Crystal	Space group	System	Functional	Remark	Result	lab value
PdHfSi	P-6m2	-	DFT (PBEsol)	-	bulk modulus 177 GPa	-
ZnMg2SeTe2	I-4m2	-	LAK	-	formation energy -0.98 eV/atom	-
Zn5CaO6	P31m	-	rigid-ion Morse (force field)	-	volume 12.5 Å³/atom	-
MgBaOPo	P63mc	-	hybrid DFT (HSE06)	-	volume 28.5 Å³/atom	-
YKS2	R-3m	-	PET-OMAD-S (machine-learned potential)	-	volume 25.0 Å³/atom	volume = 25.54 Å³/atom (293 K, diffraction)
La2Sr3O5Te	P4/mmm	-	M11-L	-	onset of strong absorption (10 per μm) 3.535 eV; reflectance at 589 nm 16.11 %; refractive index at 589 nm 2.336; extinction coefficient at 589 nm 0.099; refractive index at 193 nm 1.784; extinction coefficient at 193 nm 1.518	-
LiBa2AgBi2	P-6m2	-	PET-OMAD-S+D3(BJ) (machine-learned potential)	-	formation energy -0.77 eV/atom	-
ZnSc2SiO6	R3	-	LDA+U	-	bulk modulus 178 GPa	-
Y2La2Ge2O	I4/mmm	lattice fixed to that of La2Y2Sn2O	hybrid DFT (HSE06)	-	calculated band gap 0.00 eV	-
SnPb3Cl8	Cm	-	DFT (PBEsol)	-	longitudinal speed of sound in a polycrystal 2.708 km/s; transverse speed of sound in a polycrystal 1.346 km/s; elastic Debye temperature 147.1 K	-
Al3In4N6As	R3m	-	DFT (PBEsol)	-	lowest optical phonon at the zone centre (negative if imaginary) 35.76 cm⁻¹	-
Mo2Al	P-3m1	-	PBEsol+DMFT	-	largest lasting moment of a d shell in the paramagnet 0.090 μB; largest instantaneous moment of a d shell 1.729 μB; mass enhancement of the quasiparticles 1.099	-
Bi4As2Se3	P-3m1	-	HSE06+D3	-	lattice constant a 4.154 Å; lattice constant c 16.80 Å; density 8.088 g/cm³; mean distance to the nearest neighbour 2.872 Å; shortest distance from Se to its first shell of neighbours 2.832 Å; longest distance from Se to its first shell of neighbours 3.077 Å	-
Au9Pt2Li	P-3m1	-	DFT (PBEsol)	-	volume 16.3 Å³/atom	-
Ti2RhPtGa2	P-6m2	+1.6% biaxial strain in the (0001) plane	DFT (r2SCAN)	-	density of states within about 0.2 eV of the Fermi level 0.518 states/eV per atom; energy relative to the unstrained cell 8.154 meV/atom; mean in-plane stress, positive in tension 5.295 GPa	-
AuIrSc4	P4/mmm	lattice fixed to that of Ti4IrAu	hybrid DFT (HSE06)	without LO-TO splitting	highest zone-center phonon frequency 378 cm-1	-